Computed values

- trigonal Mo₄S₆Se₄Ta (space group P3m1): r²SCAN+rVV10 N(E) within ~0.4 eV of EF 0.466 states/eV per atom
- orthorhombic Nb₃O₉Pb₂Sn (space group Cmmm): PBEsol N(E) within ~0.4 eV of EF 0.361 states/eV per atom
- trigonal Au₂CoInPd (space group P3m1), -2% uniaxial strain along [0001]: HISS N(E) within ~0.4 eV of EF 0.309 states/eV per atom, maximum site-projected spin moment 2.059 Bohr magnetons, E(ε) − E(0) 4.138 meV/atom, σ (uniaxial, tension positive) -3.645 GPa
- hematophanite (ClFe₃O₈Pb₄), at 3 GPa: PBEsol N(E) within ~0.4 eV of EF 0.409 states/eV per atom, spin polarization P close to the Fermi level -67.05 %, maximum site-projected spin moment 3.478 Bohr magnetons [experimental value: ClFe3O8Pb4 (P4/mmm): ordered moment 3.94 μB (for Fe, at 10 K, by neutron diffraction, on a powder)]
- Nb8Ni3Au (space group C2/m): AM05 N(E) within ~0.4 eV of EF 0.811 states/eV per atom
- cubic AuSe₄W₂ (space group Fd-3m): PBEsol N(E) within ~0.4 eV of EF 1.013 states/eV per atom, C11 111.7 GPa, C12 112.0 GPa, C44 -3.69 GPa
- Hf2ZrNi4Si4 (space group Immm), -1% uniaxial strain along [001]: r2SCAN N(E) within ~0.4 eV of EF 0.336 states/eV per atom, E(ε) − E(0) 1.369 meV/atom, σ (uniaxial, tension positive) -3.386 GPa
- tetragonal Cu₁₂NbTi₂ (space group I4/m): PBEsol N(E) within ~0.4 eV of EF 0.576 states/eV per atom
- Fe3SnSe2 (space group P63/mmc): HSE06 N(E) within ~0.4 eV of EF 0.203 states/eV per atom, spin polarization P close to the Fermi level -19.74 %, maximum site-projected spin moment 3.247 Bohr magnetons
- tetragonal Ag₃Ni₁₂Pd (space group P4/mmm): PBEsol N(E) within ~0.4 eV of EF 1.542 states/eV per atom, spin polarization P close to the Fermi level -54.15 %, G_VRH 83.42 GPa, modulus of elasticity (Hill average) 219.5 GPa, C11 266.4 GPa, C12 164.1 GPa
- CrPt2Ga (space group P4/mmm): LDA N(E) within ~0.4 eV of EF 0.502 states/eV per atom, maximum site-projected spin moment 3.209 Bohr magnetons
- monoclinic La₃O₆Sc₂Y (space group C2/m): LAK N(E) within ~0.4 eV of EF 0.319 states/eV per atom
- NbS2 (space group P63/mmc), -2% uniaxial strain along [11-20]: rev-vdW-DF2 N(E) within ~0.4 eV of EF 0.579 states/eV per atom
- trigonal Ni₁₂Si₇Zr₂ (space group P-3): r2SCAN N(E) within ~0.4 eV of EF 0.501 states/eV per atom
- monoclinic ordered La₄PtSeTe₀.₅S₁.₅ (space group C2/m), -2.25% biaxial strain in the (100) plane, other dimensions held: HISS N(E) within ~0.4 eV of EF 0.442 states/eV per atom, E(ε) − E(0) 18.45 meV/atom, avg. in-plane stress (+ = tension) -5.070 GPa
- trigonal BC₂Hf₆ (space group P-31m), P-31m order with 67% unlike pairs: MS0 N(E) within ~0.4 eV of EF 0.694 states/eV per atom